Zn$_2$HfSiO$_6$ (space group R3, no. 146) | WC | m$_e$*: 0.35 m_0
KLiTa2O6 (space group R3), -1.2% biaxial strain in the (0001) plane | CHGNet 0.3.0 (machine-learned potential) | volume: 12.7 Å3/atom
half-Heusler ZrCoBi, [110] axis strained uniaxially by -0.75% | GW (G₀W₀@PBE) | calculated band gap E$_g$: 1.18 eV
KLaSn2O6 (space group P4/mmm) | MACE-MPA-0 (machine-learned potential) | volume: 13.8 Å3/atom
Mg$_2$GeO$_4$ (space group P-3m1, no. 164), ε$_{biax}$ = +1% in the (0001) plane, all other strains zero | MACE-MPA-0 (machine-learned potential) | E$_{strain}$: 1.587 meV/atom | mean in-plane stress σ$_∥$ (positive = tensile): 2.184 GPa
CrTiCN (space group P4/mmm), -3% uniaxial strain along [100] | DFT-LDA (remark: not the ground state) | density of states N(E) averaged over approximately E$_F$ ± 0.2 eV: 0.842 states/eV per atom | mean magnitude of the group velocity on the Fermi surface: 3.134 10⁵ m/s | spin polarization near the Fermi level: 36.96 % | maximum local spin moment: 1.068 Bohr magnetons | E$_{strain}$: 9.558 meV/atom
Sr$_2$TiZrO$_6$ (space group I4/m, no. 87) | LAK (remark: doubtful: it includes the strain energy of another functional's geometry) | formation energy from the elements: -3.58 eV atom⁻¹
LuFe$_2$O$_4$ (space group C2/m, no. 12), (001) plane strained biaxially by -1% | MACE-MPA-0 (machine-learned potential) | E$_{strain}$: -4.841 meV/atom | mean in-plane stress σ$_∥$ (positive = tensile): -1.748 GPa
K$_2$Li$_2$TeSe$_3$ (space group P3m1, no. 156), under 0.5 GPa | GLLB-SC | calculated smallest valence-to-conduction band gap at the same k-point: 1.478 eV
AlBP2 (space group R3m) | PET-OMat-S (machine-learned potential) | formation energy from the elements: -0.23 eV atom⁻¹
CuAl$_4$ (space group I4/mmm, no. 139) | DFT-LDA | density of states N(E) averaged over approximately E$_F$ ± 0.2 eV: 0.339 states/eV per atom
MnCo$_3$PbSi$_3$ (space group R3, no. 146) | optB88-vdW | density of states N(E) averaged over approximately E$_F$ ± 0.2 eV: 0.577 states/eV per atom | spin polarization near the Fermi level: -54.64 % | maximum local spin moment: 1.473 Bohr magnetons
EuPdCd (space group Pnma, no. 62) | PBE+U | volume: 24.8 Å3/atom [lab value: volume 23.61 Å³/atom (diffraction)]
GeBi$_2$S$_2$Te$_2$ (space group I-4m2, no. 119) | DFT (PBEsol) | volume: 29.0 Å3/atom
LiMg$_7$ (space group P-6m2, no. 187) | r2SCAN meta-GGA | volume: 22.1 Å3/atom
RuWO5 (space group Amm2), +2.25% biaxial strain in the (010) plane | r2SCAN meta-GGA | volume: 13.4 Å3/atom